Calculated properties

When VNbN2 [Pmm2, #25] is calculated with MACE-MPA-0 (machine-learned potential), the formation energy is -0.9 eV atom⁻¹.
We ran r²SCAN on the (1 1 0) AlNi2Nb surface [Fm-3m, #225] (d_slab = 8.4 Å) and found that its average nearest-neighbor distance ⟨d_NN⟩ is 2.466 Å, its film thickness (nucleus to nucleus) is 6.462 Å and its shortest interatomic distance d_min is 2.458 Å.
We ran PET-OMAD-S (machine-learned potential) on the (11-20) surface of Ca2SbCl [P3m1] (6.9 Å film) and found that its surface energy per unit area is 0.5 J m-2.
When the (11-20) Ga2InPAs2 surface [P3m1, #156] (d_slab = 6.1 Å) is calculated with PBEsol, the CBM depth below vacuum is 4.8 eV.
We ran PBE on the (0 1 0) W3Ge2Si4 surface [Fmm2, #42] (d_slab = 13.9 Å) and found that its surface energy per unit area is 1.9 J m-2.
When ordered Sn0.1Si0.4Ge0.5 [I-4, #82] is calculated with PET-MAD-S 1.6+D3(BJ) (machine-learned potential), the formation energy is 0.0 eV atom⁻¹.
We ran PBE on the (1 0 0) NiPtCo surface [Imm2, #44] (d_slab = 4.0 Å) and found that its near-Fermi-level density of states (DOS, window half-width ≈ 0.2 eV) is 1.306 states/eV per atom, its spin polarization around the Fermi energy is -71.19 % and its maximum spin magnetic moment on a single atom is 2.048 μB.
We ran PBEsol on the (010) surface of Mo3WSi8 [Immm] (3.9 Å film) (remark: doubtful: it includes the strain energy of another functional's geometry) and found that its surface energy per unit area is 2.6 J m-2.
Measurements on GaTe0.5Se0.5 (alloy, monoclinic, C2/m) find a band gap of 1.8 eV (nanostructure, photoluminescence). We ran PBE+D3 on ordered GaTe0.5Se0.5 [P63mc, #186] and found that its theoretical bandgap is 0.5 eV.
When substitutional Li on the Mg site (site 1 of 3) in TiMg7 [P-6m2, #187] (substituted fraction x = 1/21) is calculated with PBE, the near-Fermi-level density of states (DOS, window half-width ≈ 0.4 eV) is 0.695 states/eV per atom, the spin polarization around the Fermi energy is 13.54 % and the maximum spin magnetic moment on a single atom is 1.168 μB.
We ran HSE06@PBE on the (1 1 0) SnCs2Br2I4 surface [Imm2, #44] (d_slab = 19.8 Å) and found that its CBM depth below vacuum is 5.1 eV.
Experiment gives bulk MoO3 (orthorhombic layered, Pnma) a band gap of 3.0 eV. When a sheet of MoO3-II [P21/m] (3 layers) is calculated with LDA, the theoretical bandgap is 1.5 eV.
We ran HSE06@PBE on the (0 1 0) ordered GeS0.5Te0.5 surface [Cm, #8] (d_slab = 6.0 Å) and found that its theoretical bandgap is 1.0 eV.
When ordered W0.5Mo0.5N [P63/mmc, #194] is calculated with LAK, the near-Fermi-level density of states (DOS, window half-width ≈ 0.4 eV) is 0.320 states/eV per atom.
We ran PET-OMat-S (machine-learned potential) on IrZr3Hf4Si8 [Pm, #6] and found that its formation energy is -0.8 eV atom⁻¹.
We ran PBEsol on the (110) surface of ZrTiSi4 [F222] (4.2 Å film) and found that its surface energy per unit area is 2.0 J m-2.
We ran PET-OMat-S (machine-learned potential) on substitutional Cr on the Pt site in PtSnS4 [P3m1, #156] (substituted fraction x = 1/4) (remark: doubtful: it includes the strain energy of another functional's geometry) and found that its substitution energy is 0.1 eV.
When a neutral O vacancy (site 3 of 5) in In2GeSiO7 [Cm] (33-atom cell) is calculated with HSE06@PBE, the theoretical largest energy gap near the Fermi level is 3.697 eV and the theoretical E_LUMO − E_HOMO is 3.697 eV.
When the (001) surface of rock-salt SnTe [Fm-3m] (15.7 Å film) is calculated with SCAN (remark: doubtful: it includes the strain energy of another functional's geometry), the surface energy per unit area is 0.2 J m-2.
When the (11-20) BeGeAs2 surface [R3m, #160] (d_slab = 3.8 Å) is calculated with SevenNet-l3i5 (machine-learned potential), the surface energy per unit area is 0.6 J m-2.
We ran PBEsol on the (10-10) hexagonal CdTe surface [P63mc, #186] (d_slab = 11.9 Å) and found that its average nearest-neighbor distance ⟨d_NN⟩ is 2.757 Å, its film thickness (nucleus to nucleus) is 9.778 Å and its shortest interatomic distance d_min is 2.692 Å.
We ran PBE on the (1 1 0) HfTiCN surface [P4/mmm, #123] (d_slab = 9.0 Å) and found that its WF is 3.2 eV.
We ran PBEsol on RbCsSe3 [Cmc21, #36] and found that its D_calc is 4.407 g/cm^3, its average nearest-neighbor distance ⟨d_NN⟩ is 2.827 Å, its cell length a is 7.560 Å, its lattice parameter b is 11.54 Å, its length of lattice vector c is 7.868 Å and its Rb–neighbour distance averaged over the 7 closest atoms is 3.551 Å.
As measured, GeO2 (P42/mnm) has a band gap of 4.68 eV (rutile, 10 K, optical absorption). We ran HSE06@PBE on rutile GeO2 and found that its theoretical largest energy gap near the Fermi level is 2.971 eV and its theoretical E_LUMO − E_HOMO is 2.971 eV.